Computed values

TaIrCo4 (F-43m) (+1.5% biaxial strain in the (001) plane) was studied in HSE, where its near-Fermi-level density of states (DOS, window half-width ≈ 0.2 eV) equals 0.384 states/eV per atom, its spin polarization ratio near the Fermi energy equals -80.68 % and its maximum local spin moment equals 2.124 Bohr magnetons. L12 TiAl3 (Pm-3m) (-2% uniaxial strain along [110]) was studied in HSE, where its volume equals 15.3 Å3/atom. Sr3Cr2O8 (#166) (+1.5% uniaxial strain along [0001]) was studied in r²SCAN, where its net spin moment equals 0.15 μB/atom. In experiments on unstrained Sr3Cr2O8 (monoclinic, orbitally ordered, C2/c), the saturation moment per atom is 0.1515 μB (single crystal, in a saturating field, 1.5 K, pulsed high-field magnetisation). Fe2Pd5Ni3 (#12) was studied in MACE-MPA-0 (machine-learned potential), where its lowest zone-centre optic mode frequency (negative when imaginary) equals 81.52 1/cm.